At the PBE+D3(BJ)+SOC level, tin monoxide [Pmn2_1] ((010) biaxial strain, ε∥ = +1%, ε⊥ = 0) (remark: doubtful: it relaxed to a cell whose proportions differ from the given one's by over 8%) shows a computed electronic band gap of 1.15 eV. Experiment gives unstrained SnO (P4/nmm) a band gap of 0.7 eV. According to DFT-LDA, TiPt2NiSi4 [Pm] (under uniaxial strain of -2% in the [010] direction) has a computed electronic band gap of 0.00 eV. At the WC level, Pb3Cd2Se5 [C2/m] (biaxial ε∥ = +2%, (001) plane) shows a computed electronic band gap of 0.50 eV. According to GGA-PBE, YSc2N3 [C2/c] has a computed electronic band gap of 0.00 eV. According to r²SCAN, Zr6CN5 [P2/m] (under uniaxial strain of +1.2% in the [100] direction) has a computed electronic band gap of 0.00 eV. At the GGA-PBEsol level, Li2TaNbO6 [R3] (under uniaxial strain of +4.5% in the [1-100] direction, other dimensions fixed) shows a computed electronic band gap of 3.28 eV. According to GGA-PBE, LuSbPNF2 [Pm] (biaxial ε∥ = +2.4%, (010) plane) (remark: doubtful: the gap is so narrow that the bands may be crossed or inverted) has a computed electronic band gap of 0.06 eV. According to HSE03, MgCd4O5 [Cm] has a computed electronic band gap of 1.29 eV. At the HSE level, HfTi3O8 [Immm] (+1.5% uniaxial strain along [010]) shows a computed electronic band gap of 3.48 eV. According to AM05, SrTi2SnO6 [P4/mmm] has a computed electronic band gap of 1.45 eV. At the HSE level, CoF2 [P42/mnm] (-3.6% biaxial strain in the (001) plane) shows a computed electronic band gap of 4.93 eV. At the revTPSS level, MgPbGe2N4 [Cm] (at 8 GPa) shows a computed electronic band gap of 1.04 eV. According to r²SCAN+rVV10, ferrous chloride [Fm-3m] (remark: not the ground state) has a computed electronic band gap of 0.00 eV. At the r²SCAN level, MgZnSn4O10 [Amm2] (biaxial ε∥ = -1%, (001) plane) shows a computed electronic band gap of 2.06 eV. According to GW (G0W0 from PBE), SnSiC2 [P-4m2] (biaxial ε∥ = +2.4%, (001) plane) has a computed electronic band gap of 1.87 eV. According to GGA-PBE, AuGaTe2 [P4/nmm] (biaxial ε∥ = +1.5%, (001) plane) has a computed electronic band gap of 0.00 eV. According to GW (G0W0 from LDA), cubic rubidium cadmium chloride [Pm-3m] (using the CsCdCl3 cell parameters) has a computed electronic band gap of 3.58 eV. According to revTPSS, antimony trisulfide [R-3m] has a computed electronic band gap of 0.18 eV. In experiments on Sb2S3 (orthorhombic), the band gap is 1.7 eV (0 K, approximate). According to GGA-PBE, Sc2O3 [R3m] (-1% uniaxial strain along [1-100]) has a computed electronic band gap of 2.99 eV. In the lab, unstrained Sc2O3 (Ia-3) shows a band gap of 6.3 eV. According to GGA-PBE, Sb3Al3P5As [Pmm2] (using the Ga3Al3P5As cell parameters) has a computed electronic band gap of 0.00 eV. At the DFT-LDA level, Ta5Mo3 [R32] shows a computed electronic band gap of 0.00 eV. At the GGA-PBEsol level, NaLiNb2O6 [R3] shows a computed electronic band gap of 4.03 eV. According to PBE0@PBE, Mo4SSe7 [Pm] (under uniaxial strain of +2% in the [100] direction) has a computed electronic band gap of 1.96 eV. According to GGA-PBE, iron palladium [P6_3/mmc] (biaxial ε∥ = +1%, (0001) plane) has a computed electronic band gap of 0.00 eV.